{"compound": "rhombohedral CoSnB2O6", "space_group": "No. 148", "method": "r2SCAN+U", "shear elastic modulus [GPa]": 82, "Young's modulus E [GPa]": 213}
{"compound": "CuZnW2O8", "space_group": "P-1", "method": "derived from displacements and Berry phases for the dielectric response (r2SCAN)", "ω_min of the polar optical modes [cm-1]": 116}
{"compound": "tetragonal Pd4CaP2(201) surface", "space_group": "No. 136", "method": "DFT (r2SCAN)", "surface formation energy [J/m²]": 1.14}
{"compound": "Zr2Ti2C3", "space_group": "C2/m", "system": "(31-1) surface", "method": "DFT (r2SCAN)", "surface formation energy [J/m²]": 1.89}
{"compound": "orthorhombic Ga9Rh2Sc3", "space_group": "No. 71", "method": "DFT (r2SCAN)", "ρ_calc [g cm⁻³]": 7.01, "energy relative to the most stable decomposition products [meV/atom]": 20, "cohesive energy of the solid [eV atom⁻¹]": 4.13, "Fermi-level density of states [per eV per atom]": 0.32}
{"compound": "hexagonal ScNdO3", "space_group": "No. 185", "method": "DFT (r2SCAN)", "volume per atom [Å³ per atom]": 14.5, "experiment": "ScNdO3 (Pnma): volume = 12.91 Å³/atom (diffraction)"}
{"compound": "cubic SrS", "space_group": "No. 221", "method": "DFT (r2SCAN)", "volume per atom [Å³ per atom]": 24.4, "experiment": "SrS (Fm-3m): volume = 27.14 Å³/atom (diffraction)"}
{"compound": "rhombohedral WTe2", "space_group": "No. 160", "method": "HSE06+D3", "calculated Eg [eV]": 1.07, "experiment": "WTe2 (1T', 6-layer polytype): band gap = 0.06 eV (quantum spin Hall monolayer on bilayer graphene/6H-SiC, ARPES)"}
{"compound": "wurtzite-stannite MgCu2SiS4", "method": "r2SCAN's bands fitted to HSE06's (with spin-orbit coupling)", "HSE06+SOC band gap of the bands used [eV]": 3.11}
{"compound": "tetragonal Al3TaTi4", "space_group": "No. 123", "method": "DFT (r2SCAN)", "remark": "the magnetic order is undecided", "net magnetization [μB/atom]": 0.00}
{"compound": "SrZrF6", "space_group": "Cmme", "method": "r2SCAN+rVV10", "m*_DOS,e [m0]": 9.83, "density of states effective mass of holes mdh [m0]": 4.41, "smallest vertical gap to the next band up among states near the conduction band edge [eV]": 0.06, "m*e along the lightest axis [m0]": 6.89, "heaviest principal electron mass [m0]": 34.75, "abs(Ec↑ − Ec↓) [eV]": 0.00}
{"compound": "orthorhombic perovskite AlScO3", "system": "temperature: 300", "method": "hybrid DFT (HSE06)", "HSE06 κph(300 K) along the crystallographic c axis from the Peierls–Boltzmann equation [W/(m·K)]": 11.64}
{"compound": "Nd2Fe12P7", "space_group": "P-6", "method": "DFT (r2SCAN)", "formation energy per atom [eV atom⁻¹]": -0.51}
{"compound": "orthorhombic AlCo3Mn2", "space_group": "No. 65", "method": "DFT (r2SCAN)", "formation energy per atom [eV atom⁻¹]": -0.27}
{"compound": "rhombohedral Au2Sr3(11-20) surface", "space_group": "No. 148", "method": "DFT (r2SCAN)", "vacuum work function [eV]": 2.57}
{"compound": "cubic Zr3HfO", "space_group": "No. 221", "method": "DFT (PBEsol)", "bulk modulus [GPa]": 141}
{"compound": "cubic ZrHfSrBaO6", "space_group": "No. 216", "method": "DFT (r2SCAN)", "net magnetization [μB/atom]": 0.00}
{"compound": "monoclinic Dy3TlTe2", "space_group": "No. 12", "method": "DFT (r2SCAN)", "volume per atom [Å³ per atom]": 29.6}
{"compound": "hexagonal Bi2PtZr6", "space_group": "No. 189", "method": "DFT (r2SCAN)", "net magnetization [μB/atom]": 0.00}
{"compound": "tetragonal BaLi2GeSe4", "space_group": "No. 121", "method": "DFT (r2SCAN)", "formation energy per atom [eV atom⁻¹]": -1.34}
{"compound": "rhombohedral FeTbO3(2-1-13) surface", "space_group": "No. 148", "method": "r2SCAN+U", "remark": "4f levels left out", "VBM depth below vacuum [eV]": 5.05}
{"compound": "MnUO4", "space_group": "Imma", "method": "r2SCAN+U", "formation energy per atom [eV atom⁻¹]": -2.99}
{"compound": "tetragonal BeCa2N2", "space_group": "No. 139", "method": "DFT (r2SCAN)", "volume per atom [Å³ per atom]": 14.4}
{"compound": "Nb3MoTe8", "space_group": "Pm", "method": "optB86b-vdW", "ρ_calc [g cm⁻³]": 7.41, "energy relative to the most stable decomposition products [meV/atom]": 21, "Fermi-level density of states [per eV per atom]": 0.73}